Ni3Pt3TiHf (space group Fmmm, No. 69) by MACE-MPA-0 (machine-learned potential) => bulk modulus 220 GPa
NbZr4C5 (space group I4/mmm, No. 139) by PET-OMat-S (machine-learned potential) => elastic constant C44 150.5 GPa, Poisson's ratio (Hill average) 0.208
GaPtGe(110) slab (space group F-43m, No. 216), film 8.4 angstroms in thickness by HSE12s+SOC => work function 4.87 eV
In2PAs (space group Pca21) by hybrid DFT (HSE06) (remark: doubtful: the gap is so narrow that the bands may be crossed or inverted) => calculated smallest direct gap 0.169 eV
Zn3CdS4(100) slab (space group Pmn21, No. 31), film 9.6 angstroms in thickness by DFT (r2SCAN) => calculated smallest direct gap 2.714 eV [measured: Cd0.25Zn0.75S (alloy, P63mc): band gap = 3.2 eV (film, optical absorption)]
Ga3PdSc4 (space group P4/mmm, No. 123) by DFT (r2SCAN) => volume 18.5 Å³ per atom
Tl4SSe (space group C2/m), (010) surface, 4.4 Å film by vdW-DF2 => calculated smallest direct gap 0.996 eV
Ga2ZrHf(110) slab (space group I41md, No. 109), film 4.1 angstroms in thickness by DFT (r2SCAN) (remark: doubtful) => electron affinity 4.49 eV
WNbTa2C2 (space group P3m1, No. 156) by r2SCAN+rVV10 => density of states within about 0.4 eV of the Fermi level 0.322 states/eV per atom
Pd3HfSc2Ge3 (space group Amm2, No. 38) by BLYP => density of states within about 0.4 eV of the Fermi level 0.555 states/eV per atom
tetragonal sodium tetrathioantimonate(001) slab (space group P-421c, No. 114), film 10.8 angstroms in thickness by hybrid DFT (HSE06) => calculated band gap 3.26 eV
Sn6S2SeTe3 (space group C2/m), (010) surface, 12.9 Å film by DFT-PBEsol => ionization potential 4.41 eV
ZnMg3Se3Te (space group Pmm2, No. 25) by GLLB-SC => calculated band gap 3.11 eV
Au9Mg2 (space group C2/m, No. 12) by DFT (r2SCAN) => energy of formation -0.31 eV per atom
HfYSb, (100) thin film, with a thickness of about 8 Å, orientation given in the ordered crystal's own axes by hybrid DFT (HSE06) => work function 3.78 eV
AlIn2(001) slab (space group C2/c, No. 15), film 11.1 angstroms in thickness by PET-MAD-S 1.6 (machine-learned potential) (remark: doubtful) => surface energy 0.50 J/m²